Formula & Space group & System & Functional & Remark & Result & experiment \\
\hline
Tl3Bi(PO4)2 & P-3m1 & - & r²SCAN & - & in-plane (ab) hole effective mass 2.0 mₑ; hole effective mass along c 2.0 mₑ & - \\
Rh$_2$Sc$_5$ & C2/c & - & r²SCAN & - & number of electrons in occupied 3d states per Sc atom 1.8; occupied Sc 3d band center relative to the Fermi level -1.76 eV; number of electrons in occupied 4d states per Rh atom 8.5; occupied Rh 4d band center relative to the Fermi level -3.07 eV & - \\
RbYS$_2$O$_8$ & P2/c & - & r²SCAN & - & average volume of rubidium atoms by Bader partitioning 26.4 Å^3; average volume of yttrium atoms by Bader partitioning 12.0 Å^3; average volume of sulfur atoms by Bader partitioning 3.5 Å^3; average volume of oxygen atoms by Bader partitioning 16.0 Å^3 & - \\
Fe$_2$Na$_3$Cl$_8$ & C2/m & - & r²SCAN & - & mean local plus induced spin moment per Fe atom 4.49 Bohr magnetons & - \\
HfPdZn2 & F-43m & - & r²SCAN & - & small-sphere absorption in water over the 400–700 nm range 18 μm²/μm³; small-sphere absorption in water over the 700–1350 nm range 4.3 μm²/μm³ & - \\
Ir$_5$Cr$_2$V & Immm & - & r²SCAN & metallic, and in good metals electrons carry most of the heat & Pugh's ductility index (B/G) 1.53; compressional wave velocity 5.67 km s⁻¹; transverse elastic wave velocity v$_t$ 3.35 km s⁻¹; average sound velocity 3.71 km s⁻¹; Debye temperature 462 K; minimum lattice thermal conductivity 1.2 W/m·K & - \\
KNpF8 & P4/nmm & - & r²SCAN & - & m$_e$* (DOS) 37 mₑ; conduction band effective density of states N$_c$ at room temperature 5.8e+21 cm^-3; energy separation to the next conduction band 0.00 eV; hole eff. mass 9.2 mₑ; density-of-states mass m$_d$* for holes 9.7 mₑ; effective density of states at the valence band edge at room temperature 7.5e+20 cm^-3 & - \\
NiCoScP$_2$ & I$\bar{4}$m2 & - & r²SCAN & - & E$_{form}$ -1.0 eV atom⁻¹ & - \\
RhNi$_3$Ca$_2$As$_4$ & P$\bar{4}$m2 & - & r²SCAN & - & ⟨q$_{Bader}$⟩(Ca) 1.41 e; ⟨q$_{Bader}$⟩(Ni) -0.10 e; ⟨q$_{Bader}$⟩(Rh) -0.44 e; ⟨q$_{Bader}$⟩(As) -0.52 e & - \\
HgAgCaCl$_5$ & C2/c & - & r²SCAN+rVV10 & - & ⟨q$_{Bader}$⟩(Ag) 0.61 e; ⟨q$_{Bader}$⟩(Ca) 1.60 e; ⟨q$_{Bader}$⟩(Hg) 0.91 e; ⟨q$_{Bader}$⟩(Cl) -0.62 e & - \\
orthorhombic lithium vanadium oxyphosphate & - & - & r²SCAN+U & - & bulk modulus 110 GPa & - \\
TaFeLi$_4$O$_6$ & C2 & - & HSE06 & - & largest absolute integrated magnetization in any Fe atomic sphere 4.02 Bohr magnetons; largest absolute integrated magnetization in any O atomic sphere 0.12 Bohr magnetons & - \\
Ta$_4$Rb$_6$S$_{25}$ & C2/c & - & r²SCAN+rVV10 & - & volume per atom 27 Å³/atom & volume = 26.71 Å³/atom (200 K, diffraction) \\
Mn$_2$PrO$_5$ & Pbam & - & r²SCAN+U & - & E$_{form}$ -2.6 eV atom⁻¹ & - \\
MnCu$_2$Te$_2$ & F$\bar{4}$3m & - & r²SCAN shifted to the HSE06 gap & - & coefficient of direct absorption for 589 nm light 24 per μm; ideal solar cell efficiency for a 0.5 μm thick absorber with direct absorption only 30.8 % & - \\
BaAgTlCl$_6$ & P312 & - & r²SCAN+rVV10 & - & effective mass of electrons in the (001) plane 1.2 mₑ; electron effective mass along c 0.78 mₑ & - \\
C$_6$H$_{10}$ClN$_3$ & C2/c & - & r²SCAN+rVV10 & - & E(VB) − E(VB−1) 0.00 eV & - \\
C$_7$H$_{17}$NO$_2$Si & P2$_1$ & - & r²SCAN+rVV10 & - & conduction-band effective mass along b 2.9 mₑ; electron effective mass in a direction tilted 4 degrees from the a axis 4.2 mₑ; effective mass of electrons at an angle of 4° to the normal of the ab plane 12 mₑ & - \\
Y$_2$DyRb$_3$Se$_6$ & C2/m & - & r²SCAN+rVV10 & - & nearest-neighbour bond length d(Dy–Se) 2.88 Å; nearest-neighbour bond length d(Y–Se) 2.88 Å; nearest-neighbour bond length d(Rb–Se) 3.40 Å & - \\
ZnMg$_2$Y$_3$ & P4/mmm & - & r²SCAN & - & ħω_p 3.00 eV; RMS Fermi velocity 3.38 ×10⁵ m/s; product of electrical resistivity ρ and carrier mean free path λ 21.0 ×10⁻¹⁶ Ω m²; plasma frequency along the direction where it is lowest 2.88 eV; max. plasma freq. 3.24 eV; resistivity scaling figure of merit ρλ for the best axis 18.8 ×10⁻¹⁶ Ω m² & - \\
ScHf2AlC & P4/mmm & - & r²SCAN & - & L* value 76; a* coordinate in CIELAB color space 0.00; CIELAB b* (+ yellow, − blue) -6; chroma C* 6 & - \\
BeTlCsBr$_4$ & P2$_1$/m & - & r²SCAN with spin–orbit coupling & - & VB spin splitting 0.00 meV; spin-splitting parameter α of the valence band 0.00 eV Å; spin-splitting energy ΔE (CB) 0.00 meV; conduction-band spin-splitting coefficient α 0.00 eV Å & - \\
Ga$_2$Mo$_3$Ti$_3$ & R32 & - & r²SCAN & - & magnetic moment on the titanium atom 0.14 Bohr magnetons; magnetic moment on the molybdenum atom -0.04 Bohr magnetons & - \\
Zr5Sn & P-62m & 119Sn Mössbauer spectrum & r²SCAN & - & tin isomer shift referenced to SnO$_2$ or CaSnO$_3$ 1.55 mm/s; Sn Mössbauer ΔE$_Q$ 0.51 mm/s; V$_{zz}$ at the Sn nucleus -6.10 ×10²¹ V/m²; quadrupole asymmetry parameter for tin 0.00 & - \\